Computed values

compound; symmetry; system; theory; cell volume per atom [Å^3/atom]; lab value
intermetallic Ag2NiSn; #6; +3.6% biaxial strain in the (001) plane; SevenNet-0 (machine-learned potential); 18.0; -
alpha-lithium metaaluminate; -; -; LDA; 7.9; LiAlO2 (P41212): volume 10.43 Å³/atom (345 K, diffraction)
Ti2WSi2Ge4; #5; -; MACE-MPA-0 (machine-learned potential); 15.0; -
SrCa3Hg2Sn2; P-4m2; -1.5% uniaxial strain along [001]; PBE; 29.3; -
BaSrZr2O6; Imm2; at 8 GPa; r²SCAN+rVV10; 13.7; -
Na5NiSO2; #123; -; PBEsol; 18.4; volume 18.99 Å³/atom (diffraction)
intermetallic BaAg2In; #166; -; PBE; 29.5; -
intermetallic AgIn2; #139; -; AM05; 21.8; AgIn2 (I4/mcm): volume 22.17 Å³/atom (diffraction)